According to derived from r2SCAN and from the RPA on formation and cohesion (on r2SCAN's orbitals), MnHfF6 [Fm-3m] has an excess of the RPA's formation energy over the functional's of 0.08 eV per atom.
At the r2SCAN+rVV10 level, B₁₄Se₅ (001) [P2₁/m] shows a surface energy of 0.84 J/m².
At the DFT (r2SCAN) level, B₂O₃ [Imm2] shows a net moment of 0.00 μB per atom.
At the HSE06 fit to orders, Monte Carlo level, monoclinic BiMnO₃ [C2/c] (transition: Curie) shows a Curie temperature by the fit to orders in HSE06 of 121 K. Experiment gives it a Curie temperature of 100 K (roughly, by magnetometry, on a single crystal).
According to r2SCAN+rVV10, Cu₂Sn₃SiN₄ [P4̄2₁m] has a net moment of 0.00 μB per atom.
According to DFT (r2SCAN), Cr₂Zn [P3̄m1] has an energy of formation of 0.11 eV per atom.
At the DFT (r2SCAN) level, TaOsC [P4/nmm] shows an energy of formation of -0.31 eV per atom.
According to r2SCAN+DMFT at 600 K with a fixed double counting, NaCaNi₂N₂ [P4₂/nnm] (double counting: fixed, bands: r2scan, kelvin: 600) has a magnetic ions' share of the states at the poorer edge of the gap by DMFT, taken as 0 if there is no gap or a wide band sets it of 0.00 %.
At the r2SCAN+U level, LaCrO3 [R-3c] shows a net moment of 0.00 μB per atom.
According to HSE06+D3, Cu₂CoSe₃ [Cc] has a calculated band gap of 0.00 eV.
According to derived from AFQMC on cohesion (with the RPA's size correction), MgMoN2 [P63/mmc] has a correlation contribution to the cohesive energy of 3.63 eV per atom.
At the r2SCAN+rVV10 level, AlSiSe [R3̄m] shows an energy to give off solid Se of 1.71 eV per Se atom.